GGA-PBEsol run on orthorhombic Al₂PdFe₂B₂ [Cmmm, No. 65], -2.4% biaxial strain in (001), no Poisson relaxation (remark: doubtful) finished: strain energy Es = 19.35 meV atom⁻¹
optB88-vdW run on monoclinic C₂H₅O₃Re [P2₁/c, No. 14] finished: calculated direct band gap = 3.830 eV
r²SCAN run on M-type TaLuO₄ [C2/c, No. 15], (001) biaxial strain, ε = -1% finished: atomic volume = 11.8 A^3/atom; vs measured: unstrained TaLuO4 (P2/c): volume 11.92 Å³/atom (diffraction)
r2SCAN+rVV10 run on CdS [P3m1] finished: average electron effective mass = 0.15 mₑ; vs measured: CdS (hexagonal, P63mc): electron mass 0.21 m_e
vdW-DF-cx run on Cu2HgGeSe3Te [Cm] (remark: doubtful: it includes the strain energy of another functional's geometry) finished: heat of formation = -0.12 eV per atom
r²SCAN run on monoclinic C₂N₄O₄Se₃ [C2/c, No. 15] finished: average electron effective mass = 2.51 mₑ
Stillinger-Weber (force field) run on rhombohedral Zn₆S₃Se₂Te [R3m, No. 160], shear strain of +4.5% between the [0001] and [1-100] directions finished: strain energy Es = 4.117 meV atom⁻¹, tangential stress = 1.306 GPa
r²SCAN run on Sn3Ge5Si6 [Cm] finished: lattice parameter a = 13.47 Å, cell parameter along the b axis = 4.056 Å, c = 12.21 Å, ρ_calc = 4.444 g/cc, ⟨dNN⟩ = 2.442 Å, cell angle beta (conventional cell) = 96.02 °
MACE-MPA-0 (machine-learned potential) run on rhombohedral ZnNi₂IrSc₄ [R-3m, No. 166] finished: bulk modulus B = 107 GPa
PBEsol0 run on C8H6O4 [P-1], at 4 GPa finished: calculated direct band gap = 4.199 eV
r2SCAN0 run on thortveitite-type In₂Si₂O₇, at p = 3 GPa finished: calculated VBM–CBM gap = 6.11 eV
mBEEF run on Ti2Cu3 [Cmcm], +4.5% shear strain between [001] and [100] finished: net magnetization = 0.31 μB per atom
PBEsol+DMFT run on RuAl2 [I4/mmm], -0.5% uniaxial strain along [001] finished: largest local d moment surviving at long times in the paramagnet = 0.054 μB, largest equal-time local magnetic moment of any d shell = 1.382 μB, quasiparticle mass enhancement 1/Z = 1.096
vdW-DF-cx run on monoclinic NiTa₂As [P2₁/m, No. 11] (remark: doubtful: it includes the strain energy of another functional's geometry) finished: heat of formation = -0.38 eV per atom
HISS run on CO2 [P42/mnm], started as P42/mnm (remark: doubtful: it includes the strain energy of another functional's geometry) finished: energy per atom referenced to the R-3c structure = -2.32 meV atom⁻¹
HSE06 run on cubic Nb₁₅Ti [Pm-3m, No. 221], (110) biaxial strain, ε = +0.8% finished: electronic DOS in a window of about ±0.4 eV centered on the Fermi energy = 1.206 states/eV per atom, strain energy Es = 0.850 meV atom⁻¹, direction-averaged in-plane stress σip (positive for tension) = 0.914 GPa